crystal & space group & case & observed & functional & remark & result \\
\hline
trigonal BaZn2As2 & P-3m1 & -2% (0001) biaxial strain & - & DFT (PBEsol) & doubtful: the gap is so narrow that the bands may be inverted & harmonic average of the effective mass of holes over crystal directions 0.134 m0 \\
monoclinic ordered Mo0.25W0.75Rh2 & Cm & Cm ordering & - & MACE-MPA-0 (machine-learned potential) & - & atomic volume 14.6 Å³/atom \\
triclinic C26H16 & P-1 & - & optical gap = 1.4 eV (lowest singlet exciton) & SCC-DFTB+LJ (tight binding) & - & calculated bandgap 0.89 eV \\
USiS & P4/nmm & +2.4% biaxial strain in the (001) plane & - & DFT (PBEsol) & - & density of states within about 0.2 eV of the Fermi energy 1.660 states/eV per atom; spin polarisation in the vicinity of the Fermi level 71.37 %; highest spin moment of any atom 1.476 μ_B; energy difference ΔE with respect to the unstrained lattice 21.51 meV/atom; direction-averaged in-plane stress σ_ip (positive for tension) 7.369 GPa \\
trigonal W2V2STe7 & P3m1 & -1% (0001) biaxial strain & - & r2SCAN+rVV10 & - & atomic volume 24.4 Å³/atom \\
Ta3Nb4Fe & P4/mmm & spins alternating (110) planes & - & r2SCAN meta-GGA & - & density of states within about 0.4 eV of the Fermi energy 1.102 states/eV per atom; highest spin moment of any atom 1.736 μ_B \\
Cd3Be2Se5 & Imm2 & - & - & PBEsol+D3(BJ) & - & calculated bandgap 1.11 eV \\
trigonal Nb2Os & P-3m1 & - & - & PBEsol+DMFT & - & calculated bandgap 0.00 eV \\
Fe3B & Pnma & +1% biaxial strain in the (010) plane & - & r2SCAN meta-GGA & - & magnetic moment per atom 1.81 μB/atom \\
orthorhombic Pt2Al & Pmma & -3% (100) biaxial strain & - & HSE06 hybrid DFT & - & calculated bandgap 0.00 eV \\
orthorhombic RbHg2GaTe4 & I222 & - & - & DFT-LDA & - & formation energy -0.37 eV atom⁻¹ \\
triclinic C4H12Br6O4Ta2 & P-1 & at a pressure of 1 GPa & - & HSE06+D3(BJ) & without LO-TO splitting & highest Γ-point phonon frequency 3205 1/cm \\